When trigonal Au$_2$Pt$_3$ [P$\bar{3}$m1] (+1% biaxial strain in the (11-20) plane) is calculated with LDA (VWN), the calculated bandgap is 0.00 eV.
When orthorhombic SnGe$_3$O$_8$ [Cmmm] is calculated with PBEsol, the Hill-averaged shear modulus G$_H$ is 116.0 GPa, the E$_{Hill}$ is 295.4 GPa, the ν$_{VRH}$ is 0.273, the isotropic aggregate V$_P$ is 7.644 km/s and the transverse sound velocity v$_t$ of the polycrystalline aggregate is 4.270 km/s.
When orthorhombic TaCa$_3$N$_3$ [Cmcm] is calculated with PET-OMat-S (machine-learned potential), the lowest Γ-point phonon frequency excluding acoustic modes (imaginary reported as negative) is 40.22 cm-1, the average lattice thermal conductivity at 300 K is 5.346 W/m·K and the mean κ$_{lat}$ of the monoisotopic crystal at T = 300 K is 5.368 W/m·K.
We ran HSE06 on monoclinic InAg$_8$Au$_2$Sb [C2/m] (remark: doubtful) and found that its electronic density of states near the Fermi level (within about 0.4 eV) is 0.213 states/eV per atom and its ΔE$_{mix}$ vs. Cmmm AuAg$_4$In and Cmmm AuAg$_4$Sb is -0.481 meV per atom.
We ran LDA on tetragonal SrLi$_2$GeS$_4$ [I$\bar{4}$2m] and found that its calculated bandgap is 1.85 eV. In the lab, SrLi2GeS4 (I-42m) shows a band gap of 3.75 eV (powder, optical absorption edge).
We ran HSE06 on rhombohedral Ir$_3$CoSb$_4$Se$_4$ [R3] and found that its formation energy is -0.56 eV per atom.
We ran PBEsol on tetragonal ZnPd$_3$In$_2$ [P4/mmm] and found that its formation energy is -0.53 eV per atom.
When antiperovskite InSc$_3$N is calculated with AM05, the lowest Γ-point phonon frequency excluding acoustic modes (imaginary reported as negative) is 158.2 cm-1.
We ran HSE06 on Ni6Zn2C [Fm-3m] (remark: without LO-TO splitting) and found that its maximum zone-center phonon frequency (no LO-TO splitting) is 664 cm-1.
We ran LDA on hexagonal RuYSi [P$\bar{6}$m2] (remark: doubtful: it relaxed to a cell whose proportions differ from the given one's by over 8%) and found that its volume is 18.3 Å3/atom.
We ran HSE06 on orthorhombic tellurium(IV) oxide (TeO$_2$) [Fdd2] (at 10 GPa) and found that its calculated bandgap is 4.43 eV. In experiments on TeO2 (P41212) at ambient pressure, the optical gap is 3.5 eV.
When monoclinic Sn$_4$SSe$_2$Te [P2/m] is calculated with HSE06, the volume is 27.8 Å3/atom.